DFT results

## Y5LaSb6 (space group C2/m)
PET-MAD-S 1.6 (machine-learned potential) results
volume per atom: 31 Å3/atom

## NdAlSiGe (space group P3m1)
MACE-MPA-0 (machine-learned potential) results
volume per atom: 22 Å3/atom

## AgK2Cs3Sb2 (space group R-3m)
r²SCAN results
volume per atom: 42 Å3/atom

## TiHf2C2 (space group C2/m)
PET-OMat-S (machine-learned potential) results
volume per atom: 14 Å3/atom

## Ni5MgAs2 (space group C2/m)
GGA-PBEsol results
volume per atom: 13 Å3/atom

## PuLaBr6 (space group P-3)
GGA-PBEsol results
volume per atom: 29 Å3/atom

## Hg3SnS4 (space group P-43m)
N12 results
volume per atom: 27 Å3/atom

## CsO4Br (space group I41/amd)
MACE-MPA-0 (machine-learned potential) results
volume per atom: 22 Å3/atom
measured: volume = 20.42 Å³/atom (diffraction)

## Hf5Fe4Ga (space group P4/mmm)
r²SCAN results
remark: doubtful
volume per atom: 16 Å3/atom

## MoSeTe (space group P63mc)
rev-vdW-DF2 results
volume per atom: 23 Å3/atom

## Sn7C (space group P-43m)
r2SCAN-L results
volume per atom: 30 Å3/atom

## Sn2AlNb5 (space group I4/mcm)
r²SCAN results
volume per atom: 18 Å3/atom

## InGeTe3 (space group P21/m)
DFT-LDA results
volume per atom: 30 Å3/atom

## Al5Ru2Co2Pt (space group C2/m)
BEEF-vdW results
volume per atom: 15 Å3/atom

## Au3V (space group P63/mmc)
CHGNet 0.3.0 (machine-learned potential) results
remark: not the ground state
volume per atom: 17 Å3/atom

## Ca2BaP2 (space group P-3m1)
HSE results
volume per atom: 31 Å3/atom

## Ag2Sc6CdMg3 (space group I4mm)
r²SCAN results
volume per atom: 22 Å3/atom

## NbTaTi (space group I4mm)
GGA-PBEsol results
volume per atom: 17 Å3/atom

## Ti3Sn (space group Cmcm)
PET-OMAD-S (machine-learned potential) results
volume per atom: 17 Å3/atom

## Al2In2NP3 (space group Cm)
GGA-PBEsol results
volume per atom: 20 Å3/atom

## Al2InPSb2 (space group P3m1)
r²SCAN results
volume per atom: 28 Å3/atom

## InMoO4 (space group I41md)
r²SCAN results
volume per atom: 12 Å3/atom

## GaV6N (space group R-3)
r²SCAN results
volume per atom: 13 Å3/atom

## Mo8W2Nb (space group C2/m)
GGA-PBEsol results
volume per atom: 16 Å3/atom